Calculated properties

1. Ca [Im-3m]: r2SCAN meta-GGA volume per atom 43.5 Å3/atom [measured: Ca (Fm-3m): volume = 43.93 Å³/atom (298 K, diffraction)]
2. GaAlNAs [Pmm2], +2.25% biaxial strain in the (001) plane, other dimensions held: r²SCAN+rVV10 DOS near E_F (about ±0.2 eV) 0.115 states/eV per atom
3. ZrNCl, freestanding sheet, in-plane strain: -2.4%, biaxial: DFT (PBEsol) CBM depth below vacuum 4.28 eV
4. MgSnSi2O7 [C2], shear strain of +2.25% between the [001] and [010] directions: DFT (PBE) mean nearest-neighbour distance 1.715 Å, smallest first-neighbour distance of oxygen 1.620 Å, longest O bond length in the first coordination shell 1.658 Å
5. SnS, freestanding sheet, cell parameters taken from SnSe: DFT-LDA electron effective mass 0.19 m_0
6. Hf2Ti3B2C3 [Cm]: PET-OMat-S (machine-learned potential) ΔH_f -0.65 eV atom⁻¹
7. RbBiTe2 [P6_3/mmc]: MACE-MPA-0 (machine-learned potential) volume per atom 40.0 Å3/atom
8. AlGaS3 [R3c]: DFT (PBE) calculated minimum vertical band gap 1.518 eV
9. MgSc7 [P-6m2], -1.2% biaxial strain in the (0001) plane: LAK DOS near E_F (about ±0.2 eV) 1.692 states/eV per atom
10. InN [P6_3/mmc]: MACE-MPA-0 (machine-learned potential) volume per atom 13.2 Å3/atom [measured: InN (P63mc): volume = 15.39 Å³/atom (diffraction)]
11. MnFe2Co2 [Fmmm]: DFT (PBEsol) net magnetization 1.78 μ_B/atom
12. NiSi [Pmmn]: PW91 DOS near E_F (about ±0.2 eV) 0.290 states/eV per atom, avg. Fermi velocity v_F 5.773 10⁵ m/s